| formula | symmetry | case | method | remark | result | experiment |
|---|---|---|---|---|---|---|
| Ba₂CaZnC₄O₁₂ | No. 6 | - | r2SCAN | doubtful | hole mass (harmonic mean over directions) 2.515 m_e | - |
| zinc monosulfide | No. 186 | +3% biaxial strain in (0001), no Poisson relaxation | r2SCAN+D3(BJ) | - | computed band gap 2.42 eV | unstrained ZnS (zinc blende, F-43m): band gap 3.68 eV (direct, bulk) |
| MoPd₂Zn | No. 139 | - | LDA | - | density of states within about 0.4 eV of the Fermi level 1.002 states/eV per atom | - |
| LiScPb₂O₆ | No. 146 | -0.8% axial strain in the [112̄0] direction | r2SCAN | - | static dielectric constant 17.6 | - |
| zirconium titanate | No. 5 | under biaxial strain of +1.5% in the (001) plane | HSE06 | - | computed band gap 4.26 eV | unstrained ZrTiO4 (alloy, Pbcn): band gap 3.65 eV (diffuse reflectance at room temperature) |
| RbKZnO₂ | No. 107 | - | r2SCAN | - | formation energy -1.41 eV/atom | - |
| Nb₄C₂SeSTe₂ | No. 8 | under biaxial strain of +1.5% in the (100) plane | HSE06+D3(BJ) | - | computed band gap 0.00 eV | - |
| TaTi₃C₄ | No. 65 | - | HSE06 | - | volume 10.2 Å³/atom | - |
| Sc₃Zr | No. 25 | - | PBEsol | - | bulk modulus 67 GPa | - |
| 4H-carborundum | - | under +3% shear between [0001] and [11̄00] | Tersoff (force field) | - | lowest optical phonon at the zone centre (negative if imaginary) 214.7 cm⁻¹ | - |
| HgBeZn2S2Se2 | P2 | - | PBEsol | - | lowest optical phonon at the zone centre (negative if imaginary) 46.87 cm⁻¹ | - |
| HfTiMnAu | P4mm | on the lattice of HfTiMnNi | r2SCAN | without LO-TO splitting | highest zone-center phonon 355 cm-1 | - |
| Li₂TiN₂ | No. 164 | - | PBEsol | - | volume 8.7 Å³/atom | - |
| chalcopyrite magnesium germanium diphosphide | - | under biaxial strain of +1% in the (100) plane | PBEsol | without LO-TO splitting | highest zone-center phonon 376 cm-1 | - |
| Zr2AuC | R-3m | - | r2SCAN+SOC | - | formation energy -0.81 eV/atom | - |
| tricalcium tungstate | No. 14 | +2.4% biaxial strain in (100), no Poisson relaxation | HSE06 | without LO-TO splitting | highest zone-center phonon 801 cm-1 | unstrained Ca3WO6 (P21/c): highest zone-centre phonon 811 cm⁻¹ (powder, Raman) |
| In₂AlNSb₂ | No. 156 | at 4 GPa | PET-OMat-S (machine-learned potential) | - | volume 24.8 Å³/atom | - |
| Hg5S4Se | I-4 | - | r2SCAN | - | formation energy -0.23 eV/atom | - |
| Sn₂Ge₃C | No. 156 | - | HISS | - | elastic constant C33 199.4 GPa; elastic constant C44 48.37 GPa; Poisson's ratio (Hill average) 0.234; Vickers hardness (empirical estimate) 8.049 GPa; longitudinal speed of sound in a polycrystal 5.093 km/s; transverse speed of sound in a polycrystal 3.001 km/s | - |
| IrSnTe4 | C2/m | - | HSE06 | - | density of states within about 0.2 eV of the Fermi level 0.355 states/eV per atom | - |
| LaIrZn | No. 187 | - | HSE06 | - | volume 22.0 Å³/atom | - |
| Hf₃TiN₄ | No. 123 | - | SCAN | - | density of states within about 0.2 eV of the Fermi level 0.343 states/eV per atom | - |
| titanium monoarsenide | No. 187 | - | PBEsol | without LO-TO splitting | highest zone-center phonon 282 cm-1 | - |
| Nb₃Mo₃Al₂ | No. 155 | lattice parameters set to W₃Mo₃Al₂ values | PBEsol | - | resistivity from phonons at 300 K (in the basal plane) 73.92 μΩ cm; resistivity from phonons at 300 K (along c) 74.87 μΩ cm; electron-phonon coupling constant λ 0.712; electrons' mean free path at 300 K 1.919 nm | - |